Simulation summary

Calculations on Ta2AsPO10 (space group P-4m2) with r²SCAN yield a formation energy from the elements of -2.49 eV/atom.
With LDA, we obtain for Y6In2GaP3 (space group C2/m) (-0.5% biaxial strain in the (010) plane) a density of states within about 0.4 eV of the Fermi energy of 0.514 states/eV per atom.
With PET-OMat-S (machine-learned potential), we obtain for HgTe (mercuric telluride) (space group C222) a V/N of 32.8 Å³ per atom. In experiments on HgTe (F-43m), the volume is 33.70 Å³/atom (diffraction).
With GGA-PBEsol, we obtain for CsHO (space group Cmc21) a total (electronic + ionic) dielectric constant of 12.6.